DFT results

| Formula | Symmetry | experiment | Method | Remark | Energy of formation [eV per atom] |
|---|---|---|---|---|---|
| SnCdCu$_{2}$O$_{4}$ | C2, no. 5 | - | rev-vdW-DF2 | - | -0.81 |
| Co2Ni2PtAl5 | P2/m | - | DFT (r2SCAN) | - | -0.69 |
| Sn$_{2}$ZrS$_{6}$ | P$\bar{3}$1m, no. 162 | - | rev-vdW-DF2 | - | -0.83 |
| La₄SiSbTe₂ | Imma, No. 74 | - | SevenNet-0 (machine-learned potential) | - | -1.28 |
| ordered Rb$_{0.8}$Cs$_{0.2}$I | Immm, no. 71 | - | DFT (r2SCAN) | - | -1.85 |
| In$_{2}$AlMnBa | P4/mmm, no. 123 | - | rMS-RPBEl | - | -0.08 |
| Ni$_{2}$Te | P6$_{3}$/mmc, no. 194 | - | hybrid DFT (HSE06) | - | -0.03 |
| Cs2Ba2AsSb | P4mm | - | DFT-LDA | - | -0.78 |
| Sn$_{2}$AgAuNi$_{8}$ | P3m1, no. 156 | - | TM | doubtful: it includes the strain energy of another functional's geometry | -0.05 |
| SrBa$_{2}$In$_{3}$AsSb$_{2}$ | Amm2, no. 38 | - | DFT (PBEsol) | - | -0.65 |
| CrNb$_{5}$C$_{3}$N$_{3}$ | P3m1, no. 156 | - | DFT (r2SCAN) | - | -0.69 |
| Bi$_{4}$SrO$_{6}$Br$_{2}$ | I4/mmm, no. 139 | - | SevenNet-0 (machine-learned potential) | doubtful: it includes the strain energy of another functional's geometry | -1.46 |
| VTi$_{4}$N$_{4}$ | I4/m, no. 87 | - | DFT-LDA | doubtful: it includes the strain energy of another functional's geometry | -2.00 |
| LaIn$_{2}$NaP$_{2}$ | P$\bar{3}$m1, no. 164 | - | DFT (r2SCAN) | - | -0.42 |
| ordered Cs$_{0.5}$K$_{2.5}$P | P3m1, no. 156 | - | PET-OMAD-S (machine-learned potential) | - | -0.21 |
| Ta4RhFe3 | P4/mmm | - | DFT (r2SCAN) | - | -0.12 |
| La4MoSbSe2 | P2/m | - | hybrid DFT (HSE06) | - | -1.12 |
| Pd$_{12}$Cr | Im$\bar{3}$, no. 204 | - | hybrid DFT (HSE06) | not the ground state; doubtful: it includes the strain energy of another functional's geometry | 0.03 |
| Ga$_{2}$InS$_{4}$ | Pm, no. 6 | - | DFT-LDA | doubtful: it includes the strain energy of another functional's geometry | -0.71 |
| Cr$_{2}$Zr$_{2}$CN$_{3}$ | Imm2, no. 44 | - | DFT (PBEsol) | - | -0.87 |
| Hf3Ta4N7 | C2/m | - | DFT (r2SCAN) | - | -1.41 |
| Cu$_{2}$Co | P$\bar{3}$m1, no. 164 | - | hybrid DFT (HSE06) | doubtful: it includes the strain energy of another functional's geometry | 0.05 |
| Ir$_{2}$Nb | Fd$\bar{3}$m, no. 227 | - | DFT (PBEsol) | - | -0.22 |
| Sn2SSe | P-4m2 | - | DFT (r2SCAN) | - | -0.10 |
| Al$_{3}$Cu$_{2}$Pd | P4/mmm, no. 123 | - | hybrid DFT (HSE06) | doubtful: it includes the strain energy of another functional's geometry | -0.49 |
| BeHgCdS3 | Imm2 | - | hybrid DFT (HSE06) | doubtful: it includes the strain energy of another functional's geometry | -0.61 |
| Zn$_{3}$CaO$_{4}$ | Cm, no. 8 | - | LAK | doubtful: it includes the strain energy of another functional's geometry | -2.06 |
| AlCo$_{2}$W | Fm$\bar{3}$m, no. 225 | - | hybrid DFT (HSE06) | doubtful: it includes the strain energy of another functional's geometry | -0.24 |
| SnSe2 | P63/mmc | SnSe2 (P-3m1): formation enthalpy = -120 kJ/mol (298 K, thermochemical tables) | rev-vdW-DF2 | - | -0.15 |
| Al$_{2}$In$_{4}$SbAs$_{5}$ | P3m1, no. 156 | - | DFT (PBEsol) | - | -0.19 |
| CaPdBN | P4/nmm | - | DFT-LDA | doubtful: it includes the strain energy of another functional's geometry | -1.09 |
| Hf$_{2}$C | P$\bar{3}$m1, no. 164 | - | r2SCAN+D3(BJ)-ATM | - | -0.77 |